First-principles data

Within revPBE, the (100) facet of Ga1 P1 Se4 (#82) (9.0 Å film) is found to have an electron affinity χ of 4.15 eV.

Within PBE+D3(BJ), an As dopant on a S site in Janus SnSSe (#156) (1 in 9) is found to have a theoretical widest band gap in the vicinity of the Fermi level of 0.245 eV and a theoretical E_gap (HOMO-LUMO) of 0.000 eV. When SnSSe (alloy, P-3m1) is measured, the band gap is 1.59 eV (nanostructure, diffuse reflectance).

beta-Nb₂N was studied in PBE, where its DOS within ~0.4 eV of EF equals 0.411 states/eV per atom.

A Hf dopant on an In site in ordered In₀.₅Ga₀.₅P₀.₅Sb₀.₅ (#25) (12.5% Hf) was studied in LDA, where its theoretical E_gap (HOMO-LUMO) equals 0.000 eV.

Within revPBE, a (001) film of AuSn₄ intermetallic (about 10 Å thick) is found to have a DOS within ~0.2 eV of EF of 0.471 states/eV per atom.

The (001) facet of bcc In (9.3 Å film) was studied in PET-MAD-S 1.6 (machine-learned potential), where its E_surf equals 0.46 J/m2. Experiment gives In (phase not stated) a mean surface energy of 0.674 J/m² (high temperature, printed temperature unit doubtful).

Within PBE, ordered In₀.₅GaAl₀.₅O₃ (#146) is found to have a theoretical band gap of 3.00 eV.

A sheet of chromium bromide CrBr₃ (#148) (1 layer) was studied in LDA, where its maximum atom-resolved spin moment equals 3.227 Bohr magnetons.